We ran LDA on ordered Ba$_{0.5}$Sr$_{0.5}$Cl$_{2}$ (space group P4/mmm, #123) and found that its G$_{H}$ is 15.95 GPa, its E$_{Hill}$ is 43.07 GPa, its C$_{11}$ is 68.00 GPa, its C$_{12}$ is 41.14 GPa and its C$_{13}$ is 33.28 GPa.
We ran PET-OMat-S (machine-learned potential) on GePbCSn (space group P3m1, #156) and found that its formation enthalpy is 0.9 eV atom⁻¹.
When InGaScAlO$_{6}$ (space group R3, #146) is calculated with PBEsol, the computed bandgap is 3.1 eV.
We ran revTPSS on Ta$_{2}$Rh (space group I4/mcm, #140) (remark: doubtful: it includes the strain energy of another functional's geometry) and found that its formation enthalpy is -0.3 eV atom⁻¹.
We ran RPBE on ZrN (space group P6$_{3}$/mmc, #194) (uniaxially strained by -3% along [1$\bar{1}$00]) and found that its mean atomic volume is 12 Å³/atom. Measurements on unstrained ZrN (Fm-3m) find a volume of 11.99 Å³/atom (diffraction).
We ran SevenNet-l3i5 (machine-learned potential) on α-cristobalite SiO$_{2}$ and found that its B$_{0}$ is 16 GPa. Experiment gives it a bulk modulus of 16.4 GPa (α-cristobalite, 298 K, adiabatic).
We ran CHGNet 0.3.0 (machine-learned potential) on BaPd$_{2}$P$_{2}$ (space group P4/mmm, #123) (pressure: 0.5 GPa) (remark: without LO-TO splitting) and found that its maximum zone-center phonon frequency (no LO-TO splitting) is 284 cm-1.
When SnCd$_{4}$SeTe$_{4}$ (space group R3m, #160) is calculated with LDA, the DOS near E$_{F}$ (about ±0.2 eV) is 0.171 states/eV per atom.